According to r2SCAN, Zr6C4NO (C2/m) has a bulk modulus B_0 of 230 GPa.
According to SevenNet-l3i5+D3(BJ) (machine-learned potential), Si2Sb2Te3S3 (P1) has a bulk modulus B_0 of 24 GPa.
According to PBEsol, Ir6Zn3AlGa2 (Cmmm) has a bulk modulus B_0 of 244 GPa.
According to HSE06, Hf4AlC3 (P63/mmc) has a bulk modulus B_0 of 179 GPa.
According to Stillinger-Weber (force field), Cd4ZnSe2S2Te (C2) has a bulk modulus B_0 of 58 GPa.
At the r2SCAN+D3(BJ) level, H3SeBr (R3m) (remark: doubtful: it relaxed to a cell whose proportions differ from the given one's by over 8%) shows a bulk modulus B_0 of 18 GPa.
According to PBEsol, In2PSb (Cm) has a bulk modulus B_0 of 53 GPa.
According to r2SCAN, NaGaTe2 (I-42d) has a bulk modulus B_0 of 24 GPa.
According to PET-OMat-S (machine-learned potential), the Zr-Ti-Cu compound ZrTiCu (P4/nmm) has a bulk modulus B_0 of 104 GPa.
At the PBEsol level, the La-In compound LaIn6 (P4/nbm) shows a bulk modulus B_0 of 52 GPa.
According to SevenNet-0 (machine-learned potential), SrRuO3 (SRO) (R-3m) has a bulk modulus B_0 of 110 GPa. When SrRuO3 (Pnma) is measured, the bulk modulus is 171.7 GPa (polycrystal, 97% dense, ultrasonic pulse-echo).
According to PET-OMat-S (machine-learned potential), Fe3Pd2 (P4/mmm) has a bulk modulus B_0 of 154 GPa.
At the PBEsol level, Hf2ZrRhAu2Al3 (Amm2) shows a bulk modulus B_0 of 156 GPa.
At the PBEsol level, InGa2PSb2 (Cm) shows a bulk modulus B_0 of 55 GPa.
According to PBEsol, CaRuO3 (P6322) has a bulk modulus B_0 of 117 GPa.
At the MACE-MPA-0 (machine-learned potential) level, Cd2Cu3Si (cadmium copper silicide) (P63/mmc) shows a bulk modulus B_0 of 100 GPa.
According to MACE-MPA-0 (machine-learned potential), Ga2PSb (Pmc21) has a bulk modulus B_0 of 65 GPa.
At the PET-OMat-S (machine-learned potential) level, Mg2Pd (I4/mcm) shows a bulk modulus B_0 of 58 GPa.
At the PET-OMat-S (machine-learned potential) level, Rb2CdSbH (P21/m) shows a bulk modulus B_0 of 12 GPa.
At the PET-OMat-S (machine-learned potential) level, the Ta-Nb-W-Mo compound Ta2NbW3Mo6 (Immm) shows a bulk modulus B_0 of 248 GPa.
At the PET-OMat-S (machine-learned potential) level, Ca2SiTe4 (Cmmm) shows a bulk modulus B_0 of 28 GPa.
At the PET-OMAD-S (machine-learned potential) level, Au3InSbBi (P21/m) (remark: doubtful: it relaxed to a cell whose proportions differ from the given one's by over 8%) shows a bulk modulus B_0 of 78 GPa.
According to MACE-MPA-0 (machine-learned potential), Hg8Se3STe4 (C2) has a bulk modulus B_0 of 37 GPa.
According to PET-OMat-S (machine-learned potential), Nb3Mo2CrC2N4 (Cm) has a bulk modulus B_0 of 276 GPa.